Na3AuI2 (sodium gold iodide) (space group I4/mmm, #139); WC; computed energy gap 2.5 eV
Cs2CaMgSb2 (cesium calcium magnesium antimonide) (space group P-4m2, #115), lattice parameters set to Cs2CaMgBi2 values; mTASK; computed energy gap 3.1 eV
SiSn (space group Pmma, #51), 2 GPa; DFT-HSE06; computed energy gap 0.3 eV
Ca2AlTaO6 (calcium aluminum tantalum oxide) (space group R-3, #148); DFT-HSE06; computed energy gap 5.8 eV
LaAuZn2Si (lanthanum gold zinc silicide) (space group Imm2, #44); DFT-r2SCAN; computed energy gap 0.0 eV
Mg2Zn3Te5 (magnesium zinc telluride) (space group R3m, #160); DFT-HSE06; computed energy gap 2.4 eV
CaMgAgY intermetallic (space group F-43m, #216), [110] axis strained by +3.6%, remaining dimensions unchanged; MS2; computed energy gap 0.0 eV
Ga2Cu2SeTe3 (space group C2, #5); DFT-HSE06; computed energy gap 1.3 eV
Ti4Cd3 intermetallic (space group P6/mmm, #191); r²SCAN+D3(BJ) (remark: doubtful); computed energy gap 0.0 eV
LuTlTe2 (lutetium thallium telluride) (space group R-3m, #166); PBE0@PBE; computed energy gap 1.4 eV
BiSeBr (space group P21/m); DFT (LDA); computed energy gap 1.1 eV; vs experimental value: BiSeBr (Pnma): optical gap 1.5 eV (light polarised E parallel to c)
Ba2NiZn intermetallic (space group R3m, #160); DFT-HSE06; computed energy gap 0.0 eV
CsRb2TcO4 (space group I-4); r²SCAN+rVV10 (remark: doubtful: it relaxed to a cell whose proportions differ from the given one's by over 8%); computed energy gap 1.3 eV
CuInTe2 (copper indium telluride) (space group R3m, #160); DFT-HSE06; computed energy gap 0.0 eV; vs experimental value: CuInTe2 (I-42d): band gap 0.95 eV
GaIn4N4Sb (space group R3m, #160); DFT-r2SCAN; computed energy gap 0.0 eV
ZrMgSi (space group P-6m2), on the lattice of ZrZnSi; DFT (LDA); computed energy gap 0.0 eV
CsRbSn2O3 (cesium rubidium tin oxide) (space group R-3m, #166), ε_biax = -2.4% in the (10-10) plane; DFT-HSE06; computed energy gap 1.7 eV
BeMg3S4 (space group I-42m); B3LYP+SOC; computed energy gap 5.1 eV
Ba2AuAs (barium gold arsenide) (space group R-3m, #166), lattice parameters set to Ba2AuP values; DFT-HSE06; computed energy gap 1.0 eV
Si3CGe2 (space group I-4m2); HSE12s; computed energy gap 0.0 eV
Mo2Pd5Ir intermetallic (space group Amm2, #38), [100], [001] shear strain component = +3.38%; DFT-HSE06; computed energy gap 0.0 eV
ZnCdTe2 (zinc cadmium telluride) (space group Pmc21, #26); HSEsol; computed energy gap 1.8 eV
AlGaPSb (space group P-4m2, #115), 1.5 GPa; MN15; computed energy gap 2.2 eV
Lu2SiSe (space group R-3m, #166); DFT-HSE06; computed energy gap 0.0 eV
La2Ag4Zn3In (space group Amm2); DFT-r2SCAN; computed energy gap 0.0 eV
In5As2Sb3 (space group Imm2, #44), ε_biax = -4.5% in the (001) plane; DFT-PBEsol; computed energy gap 0.0 eV; vs experimental value: unstrained InAs0.4Sb0.6 (alloy, F-43m): optical gap 0.1 eV (298 K, approximate composition of gap minimum; may be raised by Moss-Burstein shift, optical absorption)
CaGa2Se4 (calcium gallium selenide) (space group P-42m, #111); HISS; computed energy gap 2.4 eV
Sc3GeO (space group Pm-3m, #221); DFT-HSE06; computed energy gap 0.0 eV
Mg2CdO3 (magnesium cadmium oxide) (space group P-3m1, #164); DFT-PBEsol; computed energy gap 2.0 eV
ZrV3S5Te3 (space group P3m1, #156), lattice parameters set to Hf3ZrS5Te3 values; r²SCAN+D3(BJ); computed energy gap 0.0 eV
Li2Cs2SSe (space group P4mm, #99); WC; computed energy gap 2.5 eV
AlInAg2S2Se2 (space group C2, #5); DFT-HSE06; computed energy gap 2.0 eV